We ran PET-OMAD-S (machine-learned potential) on HfZr₂TaN₄ (P3m1) (-1.5% (0001) biaxial strain, out-of-plane dimension fixed) and found that its energy relative to the unstrained cell is 10.22 meV/atom and its mean in-plane stress, positive in tension is -9.894 GPa.
We ran DFT (PBE) on Zr₄Nb₂C₃N₃ (P3̄m1) (+2.4% uniaxial deformation along [112̄0]) and found that its density of states within about 0.4 eV of the Fermi level is 0.296 states/eV per atom.
We ran DFT (LDA) on Y₂O₃ (P4₂/mcm) and found that its formation energy is -3.6 eV/atom. When Y2O3 (C) is measured, the formation enthalpy is -1905.3 kJ/mol (298 K).
We ran DFT (PBEsol) on Pt₂Si (P6₃/mmc) (at 4 GPa) and found that its volume is 14 Å³/atom. Experiment gives Pt2Si (I4/mmm) at ambient pressure a volume of 15.49 Å³/atom (diffraction).
We ran DFT (r2SCAN) on monoclinic WP₂ and found that its shortest distance from P to its first shell of neighbours is 2.184 Å and its longest distance from P to its first shell of neighbours is 2.746 Å.
When magnesite (MgCO₃) is calculated with DFT (r2SCAN), the volume is 9 Å³/atom. Experiment gives it a volume of 9.31 Å³/atom (diffraction).
We ran DFT (PBEsol) on Hf2RuNi (P4/mmm) (+2% biaxial strain in the (001) plane, other dimensions held) and found that its density of states within about 0.2 eV of the Fermi level is 0.718 states/eV per atom and its mean in-plane stress, positive in tension is 8.117 GPa.
We ran DFT (PBEsol) on a 2D slab of ordered FeSe₀.₅Te₀.₅ and found that its largest spin moment on one atom is 1.895 μB.
When rutile TiO2 (P42/mnm) (-0.75% biaxial strain in the (001) plane) is calculated with SevenNet-l3i5 (machine-learned potential), the lowest optical phonon at the zone centre (negative if imaginary) is -135.4 cm⁻¹.
We ran TPSS on In8GeSiO16 (P-1) (remark: doubtful: it includes the strain energy of another functional's geometry) and found that its formation energy is -1.6 eV/atom.
We ran DFT (PBE) on VWN₂ (P3m1) and found that its density of states within about 0.2 eV of the Fermi level is 0.626 states/eV per atom, its mean Fermi velocity is 2.410 10⁵ m/s, its spin polarisation near the Fermi level is 49.20 % and its largest spin moment on one atom is 0.607 μB.
When a 2D slab of WVS₂Se₂ (lattice fixed to that of WMoS₂Se₂) is calculated with revPBE (remark: doubtful), the work function is 5.2 eV.
When Rb₂PdC₂ (P3̄m1) ((0001) in-plane biaxial strain of +1.5%) is calculated with DFT (PBE), the strain normal to the (0001) plane is -0.118 %.
When AlB3N4 (P-4m2) (+3% biaxial strain in the (110) plane, other dimensions held) is calculated with PET-OMat-S (machine-learned potential), the energy relative to the unstrained cell is 27.69 meV/atom and the mean in-plane stress, positive in tension is 20.01 GPa.
We ran DFT (PBE) on ordered ZrGe₀.₅Si₀.₅O₄ (I4̄) ((001) in-plane biaxial strain of -2%) and found that its volume is 10 Å³/atom.
We ran DFT (LDA) on TaTiSi₂ (Cmmm) and found that its density of states within about 0.2 eV of the Fermi level is 0.537 states/eV per atom.
We ran DFT (PBE) on Hf₃S₄Se₂ (Cm) (remark: doubtful: it includes the strain energy of another functional's geometry) and found that its formation energy is -1.6 eV/atom.
We ran DFT (PBEsol) on ordered PtGe₀.₅Si₀.₅ (Pmc2₁) and found that its density of states within about 0.2 eV of the Fermi level is 0.228 states/eV per atom.
When LiCrS2 (P-3m1) is calculated with DFT (PBE) (remark: not the ground state), the largest spin moment on one atom is 2.689 μB. In experiments on it, the ordered moment is 2.26 μB (for Cr, by neutron scattering).
We ran PET-OMat-S (machine-learned potential) on tetragonal PbTiO₃ (P4mm) and found that its volume is 14 Å³/atom. Experiment gives it a volume of 12.63 Å³/atom (diffraction).
When ZrTiNbN₃ (P3m1) (sheared by +5.4% between the [112̄0] and [0001] axes) is calculated with PET-OMat-S (machine-learned potential), the energy relative to the unstrained cell is 16.90 meV/atom and the shear stress is 9.191 GPa.
When ordered Hf₀.₅Zr₀.₅O₂ (P2₁/m) is calculated with DFT (PBE) (remark: doubtful), the hole mass (harmonic mean over directions) is 1.707 m_e.
When BaAl₂SnO₆ (R32) is calculated with DFT (PBE), the electron effective mass is 0.20 m_e.
When a 2D slab of WSSe (isotropic in-plane strain of +0.5%) is calculated with DFT (PBEsol), the electron affinity is 3.7 eV.